Computed values

According to MACE-MPA-0 (machine-learned potential), NbMoIr6 (P-6m2) (at 2.5 GPa) has a cell volume per atom of 14.7 A^3/atom.
At the PBE+D3(BJ) level, In2SeS (P-3m1) (P3m1 order with 0% unlike pairs) shows a cell volume per atom of 27.9 A^3/atom.
In the lab, O2 Ti1 (P42/mnm) shows a volume of 10.38 Å³/atom (diffraction). According to AM05, tetragonal O2 Ti1 (P4$_2$/nmc) has a cell volume per atom of 9.7 A^3/atom.
According to rev-vdW-DF2, trigonal Hf1 Te2 (P-3m1) has a cell volume per atom of 30.9 A^3/atom.
According to PBEsol, LaYCu2Sb4 (P4mm) has a cell volume per atom of 23.0 A^3/atom.
According to GFN1-xTB (tight binding), WMo3S7Se (P3m1) (remark: doubtful: it relaxed to a cell whose proportions differ from the given one's by over 8%) has a cell volume per atom of 17.8 A^3/atom.
According to PBE, orthorhombic Ba1 O6 Pb1 Sr1 Ti1 (Pmm2) (biaxial ε$_∥$ = +0.8%, (001) plane) has a cell volume per atom of 14.8 A^3/atom.
At the MACE-MPA-0 (machine-learned potential) level, orthorhombic ordered PbSe$_{0.5}$Te$_{0.5}$ (Pmc2$_1$) (biaxial ε$_∥$ = -1.5%, (100) plane) shows a cell volume per atom of 33.0 A^3/atom.
At the PBEsol level, Ga2Al2N3Sb (Pm) (-2.25% biaxial strain in the (001) plane) shows a cell volume per atom of 14.2 A^3/atom.
At the Tersoff (force field) level, monoclinic ordered Ge$_{0.1}$Si$_{0.9}$ (Cm) (-1% uniaxial deformation along [010]) shows a cell volume per atom of 20.2 A^3/atom.
According to PBEsol, rhombohedral Mg2 O7 Zn5 (R3m) (biaxial ε$_∥$ = +1%, (10-10) plane) has a cell volume per atom of 12.0 A^3/atom.
At the GFN1-xTB (tight binding) level, hexagonal Mo1 S8 Ti3 (P-6m2) (+0.8% uniaxial deformation along [11-20]) shows a cell volume per atom of 17.4 A^3/atom.